## HZO (space group Pmmn, #59), +1.6% (001) biaxial strain
MACE-MPA-0 (machine-learned potential) results
energy relative to the unstrained cell: 9.640 meV/atom
mean in-plane stress, positive in tension: 8.201 GPa

## CrZr₄NbN₆ (space group P3̄m1, #164)
PET-OMat-S (machine-learned potential) results
remark: without LO-TO splitting
highest zone-center phonon: 522 cm⁻¹

## CdZn2O3 (space group Cm), +0.75% shear strain between [100] and [010]
r²SCAN results
energy relative to the unstrained cell: 0.046 meV/atom
shear stress: 0.198 GPa

## Ge₂COS (space group Cc, #9), +0.75% (001) biaxial strain
GGA-PBE results
longest distance from C to its first shell of neighbours: 1.894 Å
strain normal to the (001) plane: -0.144 %

## ZrHfN₂ (space group Pmmn, #59)
PET-OMat-S (machine-learned potential) results
remark: without LO-TO splitting
highest zone-center phonon: 502 cm⁻¹

## Sn₂PbSi₅ (space group Cmm2, #35), -2% (001) biaxial strain
r²SCAN results
longest distance from Pb to its first shell of neighbours: 2.758 Å
strain normal to the (001) plane: 1.619 %

## zincblende cadmium sulfide (space group F4̄3m, #216), at 4 GPa
PET-MAD-S 1.6 (machine-learned potential) results
volume: 23.9 Å³ per atom
experiment: CdS (F-43m) at ambient pressure: volume 24.81 Å³/atom (diffraction)

## carbon (space group R3̄m, #166), uniaxially strained by +0.5% along [11̄00]
vdW-DF2 results
energy relative to the unstrained cell: 0.690 meV/atom
uniaxial stress, positive in tension: 4.726 GPa

## Pd₃Ta (space group I4/mmm, #139), at the lattice parameters of Pd₃Cu
MACE-MPA-0 (machine-learned potential) results
bulk modulus: 314 GPa

## Zn2GeSe3 (space group P3m1)
LDA+SOC results
electron effective mass: 0.53 electron masses

## Be₂RuPt (space group P4/mmm, #123), at 2 GPa
GGA-PBEsol results
volume: 10.7 Å³ per atom

## Ru₄GeSi₃ (space group R3, #146), +3.6% (112̄0) biaxial strain
PET-MAD-S 1.6+D3(BJ) (machine-learned potential) results
remark: without LO-TO splitting
highest zone-center phonon: 409 cm⁻¹

## Si₅Ge₃ (space group P4̄3m, #215), +1.2% (111) biaxial strain
GFN1-xTB (tight binding) results
volume: 23.2 Å³ per atom

## Si₇Ge₄Sn₃ (space group Cm, #8)
GFN1-xTB (tight binding) results
elastic Debye temperature: 328.0 K

## In4NPAs2 (space group Cm), +0.8% biaxial strain in the (001) plane
PET-OMAD-S (machine-learned potential) results
energy relative to the unstrained cell: 0.921 meV/atom
mean in-plane stress, positive in tension: 0.783 GPa

## FePd (space group R-3m), spins ferromagnetic
GGA-PBEsol results
formation energy: 0.04 eV per atom

## Ti₄CN₃ (space group Cmmm, #65), -0.5% (100) biaxial strain
AM05 results
volume: 9.4 Å³ per atom

## clinoenstatite (magnesium metasilicate)
GGA-PBEsol results
formation energy: -2.88 eV per atom
experiment: formation enthalpy -370.3 kcal/mol (clinoenstatite)

## SbBiSeTe₂ (space group R3m, #160)
DFT-LDA results
volume: 30.3 Å³ per atom

## Ga₂Pb (space group Fd3̄m, #227)
PET-OMat-S (machine-learned potential) results
remark: without LO-TO splitting
highest zone-center phonon: 165 cm⁻¹

## lutetium tantalate (space group P4̄m2, #115)
GGA-PBE results
computed smallest direct gap: 2.741 eV

## ScSbSeTe₂, ultrathin sheet
MACE-MPA-0 (machine-learned potential) results
lowest optical phonon at the zone centre (negative if imaginary): 49.47 cm⁻¹

## SrCaPbTiO6 (space group I-4)
GGA-PBE results
remark: doubtful: it includes the strain energy of another functional's geometry
formation energy: -2.38 eV per atom

## HfZr₂TiO₈ (space group I4̄, #82), uniaxially strained by -2% along [110]
GGA-PBEsol results
energy relative to the unstrained cell: -0.195 meV/atom
uniaxial stress, positive in tension: -0.184 GPa

## Cs2PbSnI6 (space group P4/m), at 4 GPa
DFT-LDA results
volume: 38.3 Å³ per atom

## TiSi₃Ge₄ (space group P4̄3m, #215)
GFN1-xTB (tight binding) results
volume: 23.9 Å³ per atom

## NiFe (space group R3̄m, #166)
GGA-PBE results
magnetic moment: 1.61 μB per atom
experiment: Fe0.5Ni0.5 (alloy, Fm-3m): saturation moment per atom 1.56 μB (single crystal, 300 K, disordered, volume magnetization)

## Fe₄PtPdNi₂ (space group Pmm2, #25), -1.5% (100) biaxial strain
GGA-PBEsol results
volume: 12.0 Å³ per atom

## ZrVSiGe (space group Pm)
RPBE results
formation energy: -0.44 eV per atom

## HfZrSe2Te2, sheet, +6% uniaxial strain along a shortest lattice vector
GGA-PBEsol results
electron affinity: 5.06 eV

## Mg14AlSb (space group P-6m2)
SevenNet-l3i5 (machine-learned potential) results
volume: 22.5 Å³ per atom

## α-LiAlO2 (space group R-3m), -0.5% uniaxial strain along [0001]
GGA-PBEsol results
energy relative to the unstrained cell: 0.119 meV/atom
uniaxial stress, positive in tension: -1.159 GPa